Computed values

* orthorhombic strontium plumbate: optB88-vdW ΔHf -2.0 eV per atom [expt.: formation enthalpy = -949.4 kJ/mol (powder, 298.15 K, isoperibol solution calorimetry in 6M HCl)]
* pyrite-type nickel disulfide: PBE0 ΔHf -0.6 eV per atom [expt.: formation enthalpy = -124.9 kJ/mol, or -0.4315 eV/atom (298 K)]
* Cu₂Y (Imma): HSE06 ΔHf -0.2 eV per atom
* tricobalt tetrasulfide (Fd-3m): PET-OMATPES (a learned potential that was trained on r²SCAN), at its own relaxed structure and not DFT's ΔHf -0.5 eV per atom [expt.: formation enthalpy = -358.99 kJ/mol (298 K)]
* B₄Mn₃ (Immm): r2SCAN ΔHf -0.4 eV per atom [expt.: formation enthalpy = -236.4 kJ/mol (orthorhombic, 298 K)]
* rock salt silver fluoride: rVV10 ΔHf -1.1 eV per atom [expt.: formation enthalpy = -48.5 kcal/mol (NaCl type, 298 K)]
* RhSn2 (I4/mcm): rVV10 ΔHf -0.3 eV per atom
* Cu₂La (P6/mmm): revPBE ΔHf -0.2 eV per atom